Simulation summary

We ran r²SCAN on LiPt$_2$In$_2$Sn in P6$_3$/mmc, #194 and found that its shear modulus is 30 GPa and its Young's modulus is 82.5 GPa.
When CsHgSb in I4/mmm, #139 is calculated with r²SCAN+rVV10, the density is 4.55 g/cm³, the energy above competing phases is 173 meV/atom and the cohesive energy is 1.73 eV/atom.
We ran r²SCAN on B2 NiAl in Pm-3m and found that its share of the positive part of the expansion at 300 K that modes with a negative Grüneisen parameter cancel, by r2SCAN is 0.00 % and its mean linear thermal expansion at 300 K in the full quasi-harmonic approximation by r2SCAN is 12.0 10⁻⁶/K. In experiments on it, the linear thermal expansion coefficient is 15.1 10⁻⁶/K (B2 (CsCl type)).
We ran AMSET without the carriers' screening of phonons (r²SCAN's bands fitted to HSE06's, with spin-orbit coupling) on ordered Cd$_{0.5}$Zn$_{0.5}$Sb in Pca2$_1$, #29 (temperature: 600, bands: hse06, carriers: electrons, doping: 19) and found that its mobility of electrons at 600 K by AMSET is 224 cm²/(V s), its mobility of electrons at 600 K by AMSET along the second-best axis is 218 cm²/(V s), its share of polar phonons in the pure crystal's scattering of electrons at 600 K is 91 %, its rate at which polar phonons scatter electrons in the pure crystal at 600 K is 36.4 per ps, its mobility with 10¹⁹ electrons per cm³ at 600 K by AMSET is 194 cm²/(V s) and its conductivity with 10¹⁹ electrons per cm³ at 600 K by AMSET is 311 S/cm.
We ran r²SCAN+rVV10 on ScSe$_5$ in Cmcm, #63 and found that its shear modulus is 10 GPa and its Young's modulus is 26 GPa.
When As$_4$S$_4$ in P2$_1$/c, #14 is calculated with HSE06+D3, the energy of formation is -0.11 eV/atom. Experiment gives it a formation enthalpy of -30.9 kJ/mol for AsS (realgar, 298.15 K).
We ran r²SCAN on BaAu$_2$SiS$_4$ in I222, #23 and found that its density is 5.76 g/cm³, its energy above competing phases is 26 meV/atom and its cohesive energy is 4.17 eV/atom.
We ran r²SCAN on Hg$_2$Nb$_2$O$_7$ pyrochlore and found that its shear modulus is 75 GPa and its Young's modulus is 195 GPa.
When 2H-TaS$_2$ is calculated with r²SCAN, from the optical spectrum, the plasma energy of the free electrons is 3.00 eV. As measured, it has a plasma energy of 2.98 eV (single crystal, in the basal plane, in-plane reflectivity).
When MgZnSb4 in Pc is calculated with r²SCAN, the bulk modulus is 39 GPa.
When Ta$_2$MoO$_6$ in P4$_2$/mnm, #136 is calculated with HSE, the computed band gap is 1.25 eV.
When Ca$_5$Pb$_3$Zr$_8$O$_{24}$ in Pmc2$_1$, #26 is calculated with r²SCAN, the density is 6.01 g/cm³, the energy above competing phases is 23 meV/atom and the cohesive energy is 6.57 eV/atom.
We ran r²SCAN on Fe$_3$Ga$_2$Si$_3$ in P-1, #2 and found that its volume is 12.2 Å³/atom.
We ran r²SCAN+rVV10 on Y$_4$CoSc$_3$W$_4$O$_{24}$ in P1, #1 and found that its largest atomic moment is 2.75 μB, its magnetisation is 0.00 T and its lead of parallel spins over the best other order is -2 meV per magnetic atom.
We ran r²SCAN on CrMnSi$_4$ in P4/mmm, #123 and found that its density is 5.24 g/cm³, its energy above competing phases is 17 meV/atom, its cohesive energy is 4.47 eV/atom and its states at Fermi level is 0.08 per eV per atom.
When PbTiO3 in P63mc is calculated with r²SCANh, the energy of formation is -2.51 eV/atom. In experiments on PbTiO3 (macedonite, P4mm), the formation enthalpy is -1198.7 kJ/mol, or -2.4847 eV/atom (298.15 K).
We ran r²SCAN+rVV10 on Ba$_5$PrCoHf$_5$O$_{18}$ in R3, #146 and found that its volume is 14.3 Å³/atom.
We ran phonons alone in r²SCAN, at 300 K on Rh8ZnGeSi2 in #6 (spin-orbit: if heavy) and found that its phonon-limited resistivity at 300 K is 56.39 μΩ cm and its mean free path of electrons at 300 K is 3.7 nm.
We ran r²SCAN on the Ag$_2$PdWS$_4$ (111) surface in P-42m, #111 (remark: may be polar) and found that its surface energy is 0.49 J/m2.
When SnTa$_2$O$_6$ in Pnma, #62 is calculated with r²SCAN, the energy of formation is -2.69 eV/atom.
We ran r²SCAN+rVV10 on the Sr$_4$Ge$_3$N$_2$ (20-1) surface in P2$_1$/m, #11 and found that its surface energy is 0.92 J/m2.
When Ti$_2$NiSi$_2$ in C2/m, #12 is calculated with r²SCAN, the net moment is 0.00 μB/atom.
When TiNbO4 in C2/m is calculated with Meep, on r²SCAN+U with the gap of HSE06, the wire-grid extinction ratio at 248 nm is 44.6 dB and the wire-grid transmittance at 248 nm is 39 %.
We ran r²SCAN+rVV10 on the chalcopyrite MgSiP$_2$ (102) surface and found that its surface energy is 1.03 J/m2.
We ran r²SCAN+rVV10 on TaV2S6 in P21/m and found that its largest atomic moment is 1.32 μB, its magnetisation is 0.21 T and its size of the spin polarisation at Fermi level is 100 %.
We ran r²SCAN on CsFe$_3$Te$_3$ in P-3, #147 and found that its shear modulus is 9 GPa and its Young's modulus is 24 GPa.
We ran r²SCAN on Y$_2$GeO$_5$ in C2/m, #12 and found that its computed least direct gap is 4.21 eV.
We ran r²SCAN on the CaPb$_5$ (01-11) surface in P-3m1, #164 and found that its surface energy is 0.43 J/m2.
We ran a learned potential, in random cells that it relaxed and DFT didn't on Mg$_3$Rh$_4$Al in Im-3m, #229 (pair: Al Mg) and found that its ordering energy by a learned potential, in cells that it relaxed and DFT didn't is -4 meV per atom.
When Ga$_3$AsP$_3$H$_3$ in Cmc2$_1$, #36 is calculated with HSEsol (remark: without LO-TO splitting), the top optical phonon is 2406 cm-1.
When the Hf$_6$C$_3$N$_4$ (3-2-12) surface in R3, #146 is calculated with r²SCAN, the surface energy is 1.56 J/m2.
We ran r²SCAN on In16O17 in Cm and found that its density is 5.90 g/cm³, its energy above competing phases is 45 meV/atom and its cohesive energy is 4.17 eV/atom.